At the GGA-PBE level, the H_O defect (next to 1 W) in ordered Mo₀.₅W₀.₅O₃ (#99) (8.33% H) shows a cell parameter a of 5.326 angstrom and a ΔV/V (per-atom volumes) of -0.500 %.

At the GGA-PBEsol level, Se substituting for N (site 3 of 6) in GaAlN2 (P3m1) (1 in 24) shows a cell parameter a of 3.183 angstrom, a c of 15.50 angstrom, an avg. dopant–NN distance (4 neighbors) of 2.311 angstrom and a ΔV/V (per-atom volumes) of 3.758 %.

In the lab, CrTe2 (P-3m1) shows a = 3.782, c = 6.02 Å (single crystal, 120 K, single-crystal X-ray diffraction). At the rev-vdW-DF2 level, 1T-CrTe₂ (#164) shows a cell parameter a of 3.796 angstrom, a c of 6.058 angstrom, a density of 6.748 g/cc, an average nearest-neighbor distance ⟨d_NN⟩ of 2.683 angstrom and a mean spacing of neighbouring layers of 6.059 angstrom.

According to r²SCAN, Ta substituting for Sn (site 1 of 2) in MgCdSn2O6 (R3) (1 in 8) has a cell parameter a of 5.402 angstrom, a c of 14.43 angstrom, an avg. dopant–NN distance (6 neighbors) of 2.012 angstrom and a ΔV/V (per-atom volumes) of 0.660 %.

According to r²SCAN, WSiC₂ (#160) has a cell parameter a of 3.099 angstrom and a c of 16.76 angstrom.

As measured, InN (P63mc) has a = 3.538, c = 5.704 Å (wurtzite, 295 K, synchrotron powder XRD) and a density of 6810 kg/m³, or 6.81 g/cm³ (wurtzite, 300 K). At the GGA-PBE level, wurtzite InN shows a cell parameter a of 3.575 angstrom, a c of 5.778 angstrom, a density of 6.690 g/cc, an average nearest-neighbor distance ⟨d_NN⟩ of 2.180 angstrom and a minimum atomic pair distance r_min of 2.180 angstrom.

According to r²SCAN, the Te_Sb defect (next to 2 Al and 2 Ga) in ordered Ga₀.₇₅Al₀.₂₅Sb (#25) (1 in 16) has a cell parameter a of 4.351 angstrom, a cell parameter along the b axis of 8.748 angstrom, a c of 6.175 angstrom, an avg. dopant–NN distance (4 neighbors) of 2.765 angstrom and a ΔV/V (per-atom volumes) of 1.255 %.

At the GGA-PBE level, Co₃NiCu₂ (#12) shows a cell parameter a of 4.364 angstrom, a cell parameter along the b axis of 7.539 angstrom, a c of 4.330 angstrom, a density of 8.939 g/cc, an average nearest-neighbor distance ⟨d_NN⟩ of 2.482 angstrom and a β (conventional cell) of 109.0 degrees.